[DFT-PBE] (10-10) anti-NiAs-type NbN surface, 7.7 Å film: theoretical electronic band gap = 0.00 eV; vs experiment: bulk NbN (phase not stated): band gap = 0 eV (a metal, no gap)
[DFT-PBEsol] Zr2Ti3N5 in C2/m: volume = 10.4 Å^3/atom
[DFT-PBE] Ge2SiC in P3m1: ΔHf = 0.54 eV/atom
[DFT-PBE] orthorhombic ZrPtSiGe in Pmn21: average nearest-neighbor distance around Ge (CN = 10) = 2.857 Å
[HSE06@PBE] monoclinic K2Se3 (potassium selenide) in Cc, neutral Se interstitial (Se_i), 30-atom cell: theoretical widest gap in the density of states around EF = 1.538 eV, theoretical energy gap between occupied and unoccupied states = 1.538 eV
[DFT-PBEsol] Y2Ge2O7 in C2/m: lattice parameter a = 6.963 Å, lattice constant b = 9.117 Å, unit cell dimension c = 4.958 Å
[DFT-PBE] ZnTe (zinc telluride), (110) surface plane, 19.7 Å film: ionization energy = 5.17 eV; vs experiment: ionisation energy = 5.76 eV ((110) face)
[DFT-r2SCAN] InGa3Al2As6 in Pm: average nearest-neighbor distance around In (CN = 4) = 2.592 Å, average nearest-neighbor distance around Ga (CN = 4) = 2.468 Å
[DFT-PBE] Li2O in Fm-3m, (111) surface, 21.4 Å film: E_surf = 0.53 J/m^2
[DFT-PBE] hexagonal WO3 in P6/mmm: theoretical widest gap in the density of states around EF = 0.656 eV, theoretical energy gap between occupied and unoccupied states = 0.656 eV; vs experiment: WO3 (hexagonal, P6/mmm): band gap = 2.74 eV (nanostructure, UV-vis diffuse reflectance)
[DFT-r2SCAN] monoclinic MnFeB8 (manganese iron boride) in P2/m, (110) surface plane, 7.5 Å film (remark: doubtful): vacuum work function = 4.88 eV
[BLYP] orthorhombic BaSrTiSnO6 in Pmmm: theoretical electronic band gap = 2.71 eV
[optB86b-vdW] (010) orthorhombic W3GeSi5 surface in Fmm2, 20.5 Å film (remark: doubtful: it includes the strain energy of another functional's geometry): E_surf = 2.66 J/m^2
[DFT-PBE] orthorhombic W3MoO12 (tungsten molybdenum oxide) in Amm2, N-on-O substitution (N_O) (site 1 of 5), 1 in 24: lattice parameter a = 5.348 Å, lattice constant b = 10.70 Å, unit cell dimension c = 8.062 Å, mean separation between the doped site and its nearest neighbour (NN) = 1.708 Å, per-atom volume change ΔV/V0 = 0.230 %
[SCAN] orthorhombic Pd4Ni2Ge3 (palladium nickel germanide) in Amm2 (remark: doubtful: it includes the strain energy of another functional's geometry): ΔHf = -0.51 eV/atom
[DFT-PBEsol] monoclinic In2ScGa3N6 (indium scandium gallium nitride) in Cm: density = 5.990 g/cm3, mean NN distance = 1.989 Å, lattice parameter a = 17.56 Å, lattice constant b = 3.337 Å, unit cell dimension c = 5.372 Å, lattice angle β of the conventional cell = 90.04 degrees
[DFT-r2SCAN] TiBiRu2O6 in R3: volume = 11.8 Å^3/atom
[DFT-PBE] SnSiGe2 in P3m1, Sb substituting for Ge (site 1 of 6), 1 in 18 (remark: doubtful): ΔE_sub = 0.48 eV
[PET-OMat-S (machine-learned potential)] orthorhombic Fe3CoB2 (iron cobalt boride) in Fmm2: lowest Γ-point phonon frequency excluding acoustic modes (imaginary reported as negative) = 136.8 cm^-1
[DFT-HSE06] monoclinic BiSbTe3 in C2/m, 2D form, 1 layer: theoretical electronic band gap = 1.28 eV
[PET-MAD-S 1.6 (machine-learned potential)] rhombohedral HfTiH4 (hafnium titanium hydride) in R-3m, (11-20) surface plane, 9.9 Å film: E_surf = 1.77 J/m^2
[PBE+D3] AuSn4 in Ccce: theoretical electronic band gap = 0.00 eV
[BLYP] W2Mo2GeSi7 in Pm, neutral Ge-on-Mo antisite (site 2 of 2), 24-atom cell: DOS within ~0.4 eV of EF = 0.300 states/eV per atom
[DFT-PBEsol] W in Im-3m, (110) surface, 6.7 Å film: E_surf = 3.68 J/m^2; vs experiment: W (Im-3m): mean surface energy = 2.9 J/m² (crystal-vapor)